Simulation summary

Zr5Ge3 (P63/mcm); r2SCAN0; lattice parameter along the a axis 8.062 Å; unit-cell parameter c 5.575 Å; vs measured: a = 8.01 Å (D8_8)
L21 Pd2ZrAl; DFT-PBEsol; lattice parameter along the a axis 6.384 Å; vs measured: a = 6.39 Å (L2_1, polycrystal, powder XRD Rietveld)
Li2GeO3 (Cmc21); HSEsol; lattice parameter along the a axis 9.540 Å; b-axis lattice constant 5.417 Å; unit-cell parameter c 4.806 Å; vs measured: a = 9.634, b = 5.481, c = 4.843 Å (diffraction, on the paper's own axes)
Pb7Bi4Se13 (C2/m); AM05; lattice parameter along the a axis 14.078 Å; b-axis lattice constant 4.217 Å; unit-cell parameter c 23.634 Å; crystallographic angle β 96.68 deg; vs measured: a = 13.991, b = 4.262, c = 23.432 Å (300 K, on the paper's own axes)
PbSiO3 (P2/c); SCAN; lattice parameter along the a axis 11.186 Å; b-axis lattice constant 7.029 Å; unit-cell parameter c 12.964 Å; crystallographic angle β 119.61 deg; vs measured: a = 11.195, b = 7.037 Å (single crystal, single-crystal X-ray diffraction, on the paper's own axes)
SrFe2As2 (I4/mmm); r2SCAN+D4; lattice parameter along the a axis 3.958 Å; unit-cell parameter c 12.589 Å; vs measured: a = 3.92, c = 12.36 Å (tetragonal, 298 K)
Pb5Ge3O11 (P3); rVV10; lattice parameter along the a axis 10.349 Å; unit-cell parameter c 10.835 Å; vs measured: a = 10.229, c = 10.663 Å (298 K, diffraction)
smithsonite (ZnCO3) (R-3c); r2SCAN+D4; lattice parameter along the a axis 4.641 Å; unit-cell parameter c 14.885 Å; vs measured: a = 4.653 Å (smithsonite)